{"formula": "SnSr₂GeP₄", "sg": "No. 82", "xc": "DFT (PBEsol)", "calculated smallest direct gap [eV]": 1.043}
{"formula": "C₅H₈N₄O₄", "sg": "No. 9", "xc": "MGGAC", "calculated band gap [eV]": 4.3}
{"formula": "Sn₂Fe₃", "sg": "No. 166", "case": "P = 4.5 GPa", "observed": "Sn2Fe3 (rhombohedral, R-3m) at ambient pressure: ordered moment 2.02 μB (for Fe, 4.2 K)", "xc": "mBEEF", "density of states within about 0.2 eV of the Fermi level [states/eV per atom]": 0.418, "spin polarisation near the Fermi level [%]": -0.44, "largest spin moment on one atom [μB]": 2.332}
{"formula": "C₂H₄As₄", "sg": "No. 9", "xc": "rVV10", "mean electron mass [electron masses]": 0.74}
{"formula": "ZrV2S", "sg": "Cmcm", "xc": "optB88-vdW", "density of states within about 0.2 eV of the Fermi level [states/eV per atom]": 0.588}
{"formula": "PbNi₈Gd₂Ge", "sg": "No. 71", "xc": "DFT (r2SCAN)", "density of states within about 0.4 eV of the Fermi level [states/eV per atom]": 0.735, "spin polarisation near the Fermi level [%]": 5.22, "largest spin moment on one atom [μB]": 7.079}
{"formula": "Pt₄ZrHfTi₂La₂", "sg": "No. 21", "xc": "rev-vdW-DF2", "energy of formation [eV per atom]": -0.9}
{"formula": "CuGe₂SSe₂", "sg": "No. 156", "xc": "DFT (r2SCAN)", "density of states within about 0.4 eV of the Fermi level [states/eV per atom]": 0.323}
{"formula": "C4H4I2HgN2", "sg": "C2/c", "xc": "GLLB-SC", "calculated smallest direct gap [eV]": 3.042}
{"formula": "Ag₅Si₃", "sg": "No. 12", "xc": "PET-OMAD-S (machine-learned potential)", "lowest optical phonon at the zone centre (negative if imaginary) [cm⁻¹]": 25.08}
{"formula": "La₂STeH₂", "sg": "No. 164", "case": "uniaxially strained by +3% along [11̄00], zero transverse strain", "xc": "MVS", "hole mass (harmonic mean over directions) [m_e]": 0.773}
{"formula": "Mn3Se4", "sg": "P63/m", "xc": "PET-OMat-S (machine-learned potential)", "bulk modulus [GPa]": 19}
{"formula": "NiFe₃Mn₄", "sg": "No. 139", "xc": "rVV10", "density of states within about 0.2 eV of the Fermi level [states/eV per atom]": 1.078, "spin polarisation near the Fermi level [%]": 60.00, "shear modulus (Hill average) [GPa]": 91.90, "Young's modulus (Hill average) [GPa]": 237.9, "elastic constant C11 [GPa]": 350.1, "elastic constant C12 [GPa]": 65.56}
{"formula": "NbSe₂Cl₂", "case": "nanosheet, -1% in-plane uniaxial strain perpendicular to the shortest lattice vector", "xc": "DFT (r2SCAN)", "energy relative to the unstrained cell [meV/atom]": 0.737, "uniaxial stress, positive in tension [N/m]": -0.563}
{"formula": "Al₂Co", "sg": "No. 139", "case": "using the RuAl₂ cell parameters", "xc": "mTASK", "density of states within about 0.2 eV of the Fermi level [states/eV per atom]": 0.100, "spin polarisation near the Fermi level [%]": 90.97, "largest spin moment on one atom [μB]": 1.210}
{"formula": "CrN (chromium(III) nitride)", "sg": "No. 139", "case": "[100] axis strained uniaxially by -3%", "observed": "unstrained CrN (Fm-3m): volume 8.92 Å³/atom (diffraction)", "xc": "MACE-MPA-0 (machine-learned potential)", "volume [Å³ per atom]": 9}